Simulation summary

We ran HISS on half-Heusler BiNiTb and found that its theoretical band gap is 0.25 eV. We ran r2SCAN+rVV10 on C16H4F6P2O2 (P-1) and found that its theoretical band gap is 1.52 eV. We ran hybrid DFT (HSE06) on HgScCsF6 (P312) and found that its theoretical band gap is 5.40 eV. When Al6AsP5 (Cm) (-2% uniaxial strain along [001]) is calculated with LAK, the theoretical band gap is 2.10 eV. When CdInCsCl6 (P312) (fixed CsGaCdCl6 cell) is calculated with DFT (r2SCAN), the theoretical band gap is 4.41 eV. We ran HSE06+D3(BJ) on C16H8Br8GaS4Se8 (C2/c) (-1% uniaxial strain parallel to [001]) and found that its theoretical band gap is 0.00 eV. When Sc4SiSe2S (Cmmm) is calculated with hybrid DFT (HSE06), the theoretical band gap is 0.00 eV. We ran r2SCAN0 on C5H13N3O3 (P-1) (+2% (001) biaxial strain, out-of-plane dimension fixed) and found that its theoretical band gap is 6.78 eV. We ran SOGGA11 on PbGeSi3 (C2/m) and found that its theoretical band gap is 0.00 eV. We ran SOGGA on SnCu2Zr (P6_3/mmc) ((0001) plane strained biaxially by -2.4%) and found that its theoretical band gap is 0.00 eV. When AgAl2Te4 (P-42m) is calculated with hybrid DFT (HSE06), the theoretical band gap is 0.00 eV. We ran GLLB-SC on InAlGa4Sc2O12 (C2) (+1% uniaxial strain parallel to [100]) and found that its theoretical band gap is 5.25 eV. When NaAgBaFeV2O8 (P3m1) (+2% biaxial strain in the (0001) plane) is calculated with vdW-DF-cx (remark: doubtful: a missing or small moment may come from starting with too little spin, or none), the theoretical band gap is 0.70 eV. When Hg2Mg2S3Se (R3m) is calculated with hybrid DFT (HSE06), the theoretical band gap is 1.15 eV. We ran hybrid DFT (HSE06) on NbW2Se2Te4 (P3m1) and found that its theoretical band gap is 0.00 eV. We ran DD-r2SCANH on K2InBiCl6 (R3) and found that its theoretical band gap is 4.33 eV. We ran M06-SX on tetradymite (Bi2Te2S) (R-3m) (strained +6.75% in shear between [1-100] and [0001]) and found that its theoretical band gap is 0.79 eV. Experiment gives unstrained Bi2Te2S (R-3m) a band gap of 0.22 eV (polycrystal, from the Seebeck coefficient against temperature). We ran DFT (PBEsol) on pyrochlore In2Ge2O7 (+1.5% (111) biaxial strain, out-of-plane dimension fixed) and found that its theoretical band gap is 1.02 eV. Experimentally, unstrained In2Ge2O7 (C2/m) has a band gap of 4.43 eV. We ran TASK on Rb2ZrI3Br3 (R-3m) (at 2 GPa) and found that its theoretical band gap is 2.57 eV. We ran hybrid DFT (HSE06) on Cs4AuI2Cl (P-1) (on the lattice of Rb4AuI2Cl) and found that its theoretical band gap is 3.94 eV. We ran rSCAN on MnTl2GeTe4 (I-42m) and found that its theoretical band gap is 0.70 eV. When CsIF2 (P6_3/mmc) is calculated with DFT (r2SCAN), the theoretical band gap is 2.99 eV. When Ca2SiS4 (P2_1/m) (fixed Sr2SiS4 cell) is calculated with GLLB-SC, the theoretical band gap is 5.14 eV. We ran HSE12 on Ti2ZrMoS8 (P2/m) and found that its theoretical band gap is 0.00 eV.